First-principles data

| Formula | Symmetry | Case | Functional | Remark | Result | lab value |
|---|---|---|---|---|---|---|
| orthorhombic WTi$_{2}$C$_{3}$ | Amm2 | - | r²SCAN+rVV10 | - | density of states N(E) averaged over approximately E$_{F}$ ± 0.2 eV 0.608 states/eV per atom | - |
| cubic ScPdNi$_{4}$ | F-43m | +3% uniaxial strain parallel to [110] | r2SCAN meta-GGA | - | density of states N(E) averaged over approximately E$_{F}$ ± 0.2 eV 1.082 states/eV per atom; strain energy 7.470 meV atom⁻¹; uniaxial stress σ (positive in tension) 6.122 GPa | - |
| tetragonal TaGe$_{2}$ | I4/mmm | in the unit cell of MoGe$_{2}$ | LDA (VWN) | - | density of states N(E) averaged over approximately E$_{F}$ ± 0.2 eV 0.265 states/eV per atom; mean Fermi velocity ⟨v$_{F}$⟩ 8.017 10⁵ m/s | - |
| rhombohedral PtNi | R-3m | (11-20) biaxial strain, ε$_{∥}$ = +1%, ε$_{⊥}$ = 0 | optB86b-vdW | - | density of states N(E) averaged over approximately E$_{F}$ ± 0.2 eV 1.530 states/eV per atom; mean Fermi velocity ⟨v$_{F}$⟩ 3.189 10⁵ m/s; spin polarization near E$_{F}$ -65.60 %; largest atomic spin magnetic moment 0.765 Bohr magnetons | unstrained Ni0.5Pt0.5 (alloy, Fm-3m): ordered moment = 0.28 μB (for Ni, magnetic diffuse neutron scattering) |
| tetragonal Ru$_{2}$GaAl | P4/mmm | - | revTPSS | - | density of states N(E) averaged over approximately E$_{F}$ ± 0.2 eV 0.820 states/eV per atom; mean Fermi velocity ⟨v$_{F}$⟩ 4.510 10⁵ m/s | - |
| MgAuSn | F-43m | on the lattice of MgCuSn | DFT (PBEsol) | - | density of states N(E) averaged over approximately E$_{F}$ ± 0.2 eV 0.313 states/eV per atom; mean Fermi velocity ⟨v$_{F}$⟩ 10.80 10⁵ m/s; directionally averaged bare plasma frequency 7.325 eV; orientationally averaged ρλ figure of merit 10.78 10⁻¹⁶ Ω m² | - |
| Ta2Ge | I4/mmm | on the lattice of Ta2Sn | DFT (PBEsol) | - | density of states N(E) averaged over approximately E$_{F}$ ± 0.2 eV 0.487 states/eV per atom; mean Fermi velocity ⟨v$_{F}$⟩ 5.078 10⁵ m/s | - |
| tetragonal BaPtGe$_{3}$ | I4mm | - | OFR2 | - | density of states N(E) averaged over approximately E$_{F}$ ± 0.2 eV 0.354 states/eV per atom | - |
| trigonal TiCr$_{2}$SiC$_{4}$ | P3m1 | - | BEEF-vdW | - | density of states N(E) averaged over approximately E$_{F}$ ± 0.2 eV 0.390 states/eV per atom | - |
| Sc3Sb2Se | Immm | -2.4% uniaxial strain along [100] | MGGAC | - | density of states N(E) averaged over approximately E$_{F}$ ± 0.2 eV 0.346 states/eV per atom | - |
| rhombohedral RhPt | R-3m | - | vdW-DF3-opt2 | - | density of states N(E) averaged over approximately E$_{F}$ ± 0.2 eV 1.667 states/eV per atom; mean Fermi velocity ⟨v$_{F}$⟩ 3.856 10⁵ m/s | - |
| tetragonal ZrV$_{2}$Al$_{2}$ | P4/mbm | in the unit cell of ZrTi$_{2}$Al$_{2}$ | r2SCAN meta-GGA | - | density of states N(E) averaged over approximately E$_{F}$ ± 0.2 eV 0.920 states/eV per atom | - |
| PtCo4Pd | P2/m | - | DFT (PBEsol) | - | density of states N(E) averaged over approximately E$_{F}$ ± 0.2 eV 0.845 states/eV per atom; spin polarization near E$_{F}$ -58.05 %; G$_{VRH}$ 113.0 GPa; VRH Young's modulus 292.6 GPa; largest atomic spin magnetic moment 1.821 Bohr magnetons; Hill-averaged Poisson ratio 0.294 | - |
| tetragonal Hf$_{2}$RuNi | P4/mmm | in the unit cell of Hf$_{2}$RuRh | MS-PBEl | - | density of states N(E) averaged over approximately E$_{F}$ ± 0.2 eV 0.716 states/eV per atom; mean Fermi velocity ⟨v$_{F}$⟩ 3.920 10⁵ m/s | - |
| Ni2Ag3 | R-3m | on the lattice of Pt2Ag3 | HSE06 hybrid DFT | - | density of states N(E) averaged over approximately E$_{F}$ ± 0.2 eV 0.251 states/eV per atom; spin polarization near E$_{F}$ -5.19 %; largest atomic spin magnetic moment 1.198 Bohr magnetons | - |
| rhombohedral Ti$_{2}$Mn$_{2}$Ru | R-3m | - | r²SCAN+SOC | doubtful | density of states N(E) averaged over approximately E$_{F}$ ± 0.2 eV 0.865 states/eV per atom; largest atomic spin magnetic moment 3.508 Bohr magnetons; magnitude of the largest atomic orbital magnetic moment 0.030 Bohr magnetons | - |
| tetragonal YCoAl$_{5}$ | P4/mmm | +2% uniaxial strain parallel to [100] | OFR2 | - | density of states N(E) averaged over approximately E$_{F}$ ± 0.2 eV 0.277 states/eV per atom; strain energy 3.715 meV atom⁻¹; uniaxial stress σ (positive in tension) 3.821 GPa | - |
| tetragonal SrAgSi$_{3}$ | I4mm | (110) biaxial strain, ε$_{∥}$ = +2.4%, ε$_{⊥}$ = 0 | HSE06 hybrid DFT | - | density of states N(E) averaged over approximately E$_{F}$ ± 0.2 eV 0.193 states/eV per atom; strain energy 11.42 meV atom⁻¹; mean in-plane stress (negative in compression) 3.643 GPa | - |
| Pt2CuGa | P4/mmm | on the lattice of Pt2CuAl | DFT-LDA | - | density of states N(E) averaged over approximately E$_{F}$ ± 0.2 eV 0.191 states/eV per atom; mean Fermi velocity ⟨v$_{F}$⟩ 5.828 10⁵ m/s | - |
| Ru5Cu | P-62m | on the lattice of Ru5Pt | HSE06 hybrid DFT | - | density of states N(E) averaged over approximately E$_{F}$ ± 0.2 eV 0.681 states/eV per atom | - |
| C15b MgCu$_{4}$Sn | - | (001) in-plane biaxial strain of -2% | r2SCAN meta-GGA | - | density of states N(E) averaged over approximately E$_{F}$ ± 0.2 eV 0.142 states/eV per atom; strain energy 8.133 meV atom⁻¹; mean in-plane stress (negative in compression) -4.684 GPa | - |
| orthorhombic Ag$_{2}$CdPbS$_{2}$Se$_{2}$ | Fmm2 | +3.6% [100]/[010] shear strain | v2-sregTM | - | density of states N(E) averaged over approximately E$_{F}$ ± 0.2 eV 0.110 states/eV per atom | - |
| rhombohedral SnZnS$_{2}$ | R-3m | - | DFT (PBEsol) | - | density of states N(E) averaged over approximately E$_{F}$ ± 0.2 eV 0.095 states/eV per atom; G$_{VRH}$ 24.24 GPa; VRH Young's modulus 65.73 GPa; elastic stiffness c11 102.7 GPa; elastic stiffness c12 63.49 GPa; elastic stiffness c13 60.34 GPa | - |
| tetragonal Ti$_{2}$HfRh$_{3}$ | P4/mmm | - | HSE06 hybrid DFT | - | density of states N(E) averaged over approximately E$_{F}$ ± 0.2 eV 0.581 states/eV per atom | - |